DFT (PBEsol) run on Cu2NI [C2], (100) surface, 4.7 Å film finished: ionisation energy = 5.38 eV
DFT (PBEsol) run on AlCo₂V [Fm3̄m, no. 225], v(V)⁰ center, 32-atom cell, from the pure elements finished: formation energy E_f = 2.26 eV
DFT (PBEsol) run on B1 MgSe finished: Poisson's ratio (Voigt–Reuss–Hill average) = 0.223, speed of sound (longitudinal, polycrystalline) = 5.427 km/s, transverse acoustic velocity vT in polycrystalline form = 3.241 km/s, Debye temperature derived from elastic moduli = 392.1 K
DFT (PBEsol) run on L12 Cu₃Al(111) slab, 6.4 Å film finished: vacuum work function = 4.77 eV
optB86b-vdW run on BP, Si(B) center in a sheet, 1 in 16 finished: largest atomic spin magnetic moment = 0.142 μ_B
MACE-MPA-0 (machine-learned potential) run on L10 CuNi [P4/mmm, no. 123], V(Cu)⁰ center, 32-atom cell, Ni-rich finished: formation energy E_f = 1.57 eV
DFT (PBEsol) run on ordered SnS₀.₅Se₀.₅(112̄0) slab [R3̄m, no. 166], 8.3 Å film finished: surface formation energy = 0.28 J/m^2
DFT (PBE) run on ordered SrHf₀.₂₅Zr₀.₂₅Ti₀.₅O₃ [Pmm2, no. 25] (remark: doubtful) finished: hole effective mass (harmonic mean over directions) = 1.400 m₀
WC run on ZnMg₅O₆ [P2/m, no. 10] finished: theoretical largest spacing between adjacent energy levels near the Fermi level = 3.358 eV, theoretical ε(lowest unoccupied) − ε(highest occupied) = 3.358 eV
DFT (LDA) run on PtSnSSe₃ [Pm, no. 6] finished: theoretical largest spacing between adjacent energy levels near the Fermi level = 0.376 eV, theoretical ε(lowest unoccupied) − ε(highest occupied) = 0.376 eV
optB88-vdW run on ordered CaSn₀.₅Ge₀.₅, thin (010)-oriented layer, about 9 Å thick (on the ordered crystal's own axes), with Li for the outermost Ca finished: theoretical bandgap = 0.00 eV
DFT (r2SCAN) run on NiPdCo₂(110) slab [Pmmm, no. 47], 4.2 Å film finished: N(E) within ~0.2 eV of EF = 0.861 states/eV per atom, DOS spin polarization near EF = -71.34 %, largest atomic spin magnetic moment = 2.087 μ_B
RPBE run on ordered Al₀.₇₅In₀.₂₅P₀.₅As₀.₅ [P1, no. 1] (remark: doubtful: it includes the strain energy of another functional's geometry) finished: E_mix (ref. In₂PAs and Al₂PAs, both Cm) = 13.29 meV atom⁻¹
DFT (PBEsol) run on SnRb₂Br₃Cl₃ [Fmm2, no. 42] finished: average electronic part of the relative permittivity = 3.017, zero-frequency electronic refractive index (directional average) = 1.737
DFT (LDA) run on ordered Ge₀.₅Si₂.₅N₄ [I4̄, no. 82], Oᵢ⁰ center, 28-atom cell, from the pure elements (remark: doubtful: it includes the strain energy of another functional's geometry) finished: formation energy E_f = 0.79 eV
GFN1-xTB (tight binding) run on rock-salt AlAs [Fm3̄m, no. 225] finished: arithmetic mean of the Voigt and Reuss shear moduli = 30.60 GPa, aggregate Young's modulus Y (VRH) = 82.62 GPa, single-crystal elastic constant C11 = 198.3 GPa, single-crystal elastic constant C12 = 38.39 GPa, single-crystal elastic constant C44 = 13.96 GPa; vs measured: AlAs (F-43m): shear modulus = 44 GPa, Young's modulus = 116 GPa
DFT (LDA) run on Al₃BP₄ [P4̄3m, no. 215] finished: theoretical bandgap = 1.05 eV
hybrid DFT (HSE06) run on MgHgSeTe [R3m], (11-20) surface, 11.1 Å film finished: theoretical bandgap = 1.72 eV
DFT (r2SCAN) run on monoclinic Cu₂GeS₃(010) slab, 5.6 Å film finished: surface formation energy = 0.46 J/m^2
MS2 run on pyrite-type SiP₂(001) slab [Pa3̄, no. 205], 11.4 Å film (remark: doubtful: it includes the strain energy of another functional's geometry) finished: surface formation energy = 0.65 J/m^2
SCAN run on ordered Ge₀.₁₈₇₅Si₀.₈₁₂₅ [Cm, no. 8], Hᵢ⁰ center, 32-atom cell finished: theoretical largest spacing between adjacent energy levels near the Fermi level = 0.525 eV, theoretical ε(lowest unoccupied) − ε(highest occupied) = 0.000 eV
DFT (r2SCAN) run on Fe3Al2Si3 [P-1] finished: theoretical direct gap Eg,dir = 0.412 eV; vs measured: band gap = 0.18 eV (polycrystal, Arrhenius plot of resistivity)
DFT (r2SCAN) run on ordered Sn₀.₂₅Si₀.₇₅O₂ [P2, no. 3] finished: volume = 8.6 Å3/atom
SevenNet-0 (machine-learned potential) run on rutile SnO2 [P42/mnm], N substituting for O, under +2% of biaxial strain in the (001) plane, 1 in 16 finished: ΔE_sub = 4.44 eV